formula & space group & case & functional & remark & result & experiment \\
\hline
BeCdGe2Bi4 & I-4 & on the lattice of BeCdSn2Bi4 & PBEsol & - & density of states within about 0.2 eV of the Fermi level 0.174 states/eV per atom & - \\
AlNi2Si2 & P-3m1 & - & r2SCAN & - & density of states within about 0.2 eV of the Fermi level 0.244 states/eV per atom & - \\
In2Sc6O & Fm-3m & - & TM & - & density of states within about 0.2 eV of the Fermi level 1.097 states/eV per atom & - \\
FeAl (iron monoaluminide) & Pm-3m & - & BEEF-vdW & - & density of states within about 0.2 eV of the Fermi level 1.167 states/eV per atom; mean Fermi velocity 2.919 10⁵ m/s; spin polarisation near the Fermi level -76.37 %; largest spin moment on one atom 0.774 μB & ordered moment 0 μB (for Fe) \\
Fe3GeAl2 & P4/mmm & - & LDA & - & density of states within about 0.2 eV of the Fermi level 0.966 states/eV per atom; spin polarisation near the Fermi level -28.20 %; largest spin moment on one atom 0.498 μB & - \\
Cu2TiCa & P4/mmm & - & MS-PBEl & - & density of states within about 0.2 eV of the Fermi level 0.800 states/eV per atom; mean Fermi velocity 2.863 10⁵ m/s; spin polarisation near the Fermi level 20.04 %; largest spin moment on one atom 0.367 μB & - \\
IrTi2N & R-3m & - & r2SCAN & - & density of states within about 0.2 eV of the Fermi level 0.675 states/eV per atom; mean Fermi velocity 3.981 10⁵ m/s; Drude plasma energy (mean over directions) 5.333 eV; Drude plasma energy (in the basal plane) 6.138 eV; resistivity times mean free path, ρλ (mean over directions) 8.130 10⁻¹⁶ Ω m²; resistivity times mean free path, ρλ (in the basal plane) 6.281 10⁻¹⁶ Ω m² & - \\
Al2LaCaSi2 & P-3m1 & - & LDA (VWN) & - & density of states within about 0.2 eV of the Fermi level 0.454 states/eV per atom & - \\
zinc blende cobalt mononitride & - & at 6 GPa & HSE06 & - & density of states within about 0.2 eV of the Fermi level 0.578 states/eV per atom; mean Fermi velocity 5.971 10⁵ m/s & - \\
LiAuNb & Cmme & at 6 GPa & r2SCAN & - & density of states within about 0.2 eV of the Fermi level 0.479 states/eV per atom & - \\
Sn6SiC & P3m1 & - & BEEF-vdW & - & density of states within about 0.2 eV of the Fermi level 0.309 states/eV per atom & - \\
AgZn3 & P-6m2 & - & r2SCAN & doubtful & density of states within about 0.2 eV of the Fermi level 0.201 states/eV per atom; mean Fermi velocity 12.23 10⁵ m/s & - \\
Ag2Pt3Ba & P6/mmm & - & SCAN & - & density of states within about 0.2 eV of the Fermi level 0.333 states/eV per atom & - \\
Al3NiCoRu & P4mm & +2% biaxial strain in the (110) plane & r2SCAN & - & density of states within about 0.2 eV of the Fermi level 0.355 states/eV per atom; energy relative to the unstrained cell 12.09 meV/atom; mean in-plane stress, positive in tension 7.642 GPa & - \\
Si2CGe & P-4m2 & at 2.5 GPa & HSE06 & - & density of states within about 0.2 eV of the Fermi level 0.087 states/eV per atom & - \\
AgRh2La2 & P2/m & +1.2% biaxial strain in the (001) plane & HSE12s & - & density of states within about 0.2 eV of the Fermi level 0.468 states/eV per atom & - \\
Sn2PdLaSi & I4mm & - & HSE06 & - & density of states within about 0.2 eV of the Fermi level 0.215 states/eV per atom & - \\
CoMgGe & P4/nmm & +1.5% biaxial strain in the (001) plane, other dimensions held & optPBE-vdW & - & density of states within about 0.2 eV of the Fermi level 0.731 states/eV per atom; energy relative to the unstrained cell 4.511 meV/atom; mean in-plane stress, positive in tension 2.911 GPa & - \\
In3AlPSb3 & R3m & on the lattice of Ga3AlPSb3 & rev-vdW-DF2 & - & density of states within about 0.2 eV of the Fermi level 0.036 states/eV per atom & - \\
CuYCaSi & F-43m & - & r²SCAN+rVV10 & - & density of states within about 0.2 eV of the Fermi level 0.395 states/eV per atom; mean Fermi velocity 4.732 10⁵ m/s & - \\
HfZr3C4 & Cm & on the lattice of HfZr3B4 & HSEsol & - & density of states within about 0.2 eV of the Fermi level 0.107 states/eV per atom & - \\
ordered In0.75Ga0.25P0.25Sb0.75 & R3m & at 0.5 GPa & PBEsol & - & density of states within about 0.2 eV of the Fermi level 0.045 states/eV per atom & - \\
RhLaGe3 & I4mm & - & HSE06 & - & density of states within about 0.2 eV of the Fermi level 0.259 states/eV per atom & - \\
Ge3S2Se2Te2 & P3m1 & on the lattice of Hf3S2Se2Te2 & LDA & - & density of states within about 0.2 eV of the Fermi level 0.478 states/eV per atom & - \\